Q: What does PBEsol give for ordered Sn0.5Si0.5O2 (#65) (under +4.5% shear between [001] and [010])?
A: The strain energy is 5.068 meV/atom and the shear stress is 3.624 GPa.

Task: estimate the HSE06 result for ZnSiPSb (#24).
Answer: theoretical band-gap energy 1.11 eV

Task: estimate the HSE06 result for Al3Fe2Mn (#123) (remark: doubtful: the run may have ended in a false, metastable or unconverged electronic or spin state).
Answer: maximum site-projected spin moment 4.198 Bohr magnetons

Q: What does HSE06 give for AlAg (#10)?
A: The theoretical band-gap energy is 0.00 eV.

Task: estimate the r²SCAN result for ZnCo4Nb3 (#166).
Answer: lowest optical phonon frequency at Γ (imaginary shown as negative) 123.5 cm⁻¹

Task: estimate the PET-OMat-S (machine-learned potential) result for PtMn2Ge (#123).
Answer: heat of formation -0.25 eV per atom

Q: What does r²SCAN0+SOC give for AlGa5InSb7 (#160)?
A: The average volume per atom is 29.2 Å^3/atom.

Q: What does HSE06 give for In4PAsSb2 (P-4m2) (remark: doubtful: the gap is so narrow that the bands may be inverted)?
A: The electron effective mass is 0.02 mₑ.

Task: estimate the r²SCAN result for Cr3Si-type Nb3Si (+3% equibiaxial strain in (001), other strain components zero).
Answer: average nearest-neighbor distance ⟨dNN⟩ 2.644 Å, minimum first-shell distance around Si 2.879 Å and maximum first-shell Si–neighbour separation r_max 2.924 Å

Task: estimate the vdW-DF result for CaN6 (#11).
Answer: electron effective mass 1.13 mₑ

Task: estimate the MACE-MPA-0 (machine-learned potential) result for AuAgCu10 (#12).
Answer: heat of formation 0.02 eV per atom

Task: estimate the PET-OMAD-S (machine-learned potential) result for GaLiSc2 (#139).
Answer: maximum zone-centre vibrational frequency of the computational cell 358.2 cm⁻¹

Q: What does MS1 give for ordered Mg0.5Zn0.5O (#65) ((001)-plane biaxial strain: -1.5%)?
A: The average volume per atom is 12.3 Å^3/atom.

Q: What does GW (G₀W₀@r²SCAN) give for AgKO2 (#15)?
A: The theoretical band-gap energy is 3.50 eV.

Q: What does MACE-MPA-0 (machine-learned potential) give for NiRhMo2 (#47)?
A: The average volume per atom is 14.0 Å^3/atom.

Task: estimate the r²SCAN result for Cu2CaSiTe4 (#121).
Answer: heat of formation -0.47 eV per atom

Q: What does r²SCAN give for GaNi4Ge3 (#229)?
A: The theoretical band-gap energy is 0.00 eV.

Task: estimate the HISS result for MgSO4 (#82).
Answer: lowest optical phonon frequency at Γ (imaginary shown as negative) 71.12 cm⁻¹

Measurements on unstrained ZrGeO4 (I41/a) find a volume of 10.41 Å³/atom (diffraction).
Task: estimate the WC result for ZrGeO4 (#65) ((001)-plane biaxial strain: +1.5%).
Answer: average volume per atom 11.3 Å^3/atom

Task: estimate the SevenNet-l3i5 (machine-learned potential) result for In5NP3As (#44).
Answer: Hill shear modulus 31.11 GPa, Hill Young's modulus EH 80.40 GPa, Poisson's ratio (Voigt–Reuss–Hill average) 0.292, Vickers hardness (empirical model) 4.697 GPa, polycrystalline longitudinal elastic wave velocity vl 4.538 km s⁻¹ and transverse wave speed cT in a polycrystalline solid 2.458 km s⁻¹

Q: What does r²SCAN give for Zr2LaKO6 (#123)?
A: The heat of formation is -3.54 eV per atom.

Experimentally, InCuS2 (roquesite, I-42d) has a Debye temperature of 273 K (extrapolated to 0 K).
Q: What does LDA give for CuAu-ordered InCuS2 (#115)?
A: The stiffness matrix element C33 is 105.8 GPa, the stiffness matrix element C44 is 38.97 GPa, the Poisson's ratio (Voigt–Reuss–Hill average) is 0.341, the polycrystalline longitudinal elastic wave velocity vl is 4.936 km s⁻¹, the transverse wave speed cT in a polycrystalline solid is 2.423 km s⁻¹ and the θD from elastic constants is 296.5 K.

Task: estimate the GFN1-xTB (tight binding) result for SnSi11 (#115).
Answer: average volume per atom 22.7 Å^3/atom

Q: What does PBE0 give for InVF3 (#221)?
A: The K0 is 74 GPa.

Task: estimate the PBEsol+SOC result for CoAgP (#216).
Answer: net spin moment 0.34 Bohr magnetons per atom

Q: What does HSE06 give for Cu2BaGeSe4 (#23)?
A: The electron effective mass is 0.38 mₑ.

Q: What does LDA give for RuMo (#221) (remark: doubtful)?
A: The average volume per atom is 14.3 Å^3/atom.

Q: What does r²SCAN give for Rh5IrV2 (#139)?
A: The ρ is 12.43 g cm⁻³, the average nearest-neighbor distance ⟨dNN⟩ is 2.667 Å, the unit-cell parameter a is 5.334 Å, the c lattice constant is 7.592 Å, the average distance from Ir to its 12 nearest neighbors is 2.673 Å and the average distance from Rh to its 12 nearest neighbors is 2.673 Å.

Q: What does MACE-MPA-0 (machine-learned potential) give for PtRu3Zr2Si3 (#38)?
A: The heat of formation is -0.81 eV per atom.

Q: What does r²SCAN give for Ga2MgSiO6 (#87)?
A: The average volume per atom is 9.5 Å^3/atom.

Q: What does rev-vdW-DF2 give for AgCaBaNaBr6 (#146)?
A: The mh* (harmonic average over directions) is 2.356 mₑ.

Q: What does vdW-DF give for pseudocubic Si3P4 (#215) (+1.5% equibiaxial strain in (110), other strain components zero)?
A: The strain energy is 4.425 meV/atom and the avg. in-plane stress (+ = tension) is 2.335 GPa.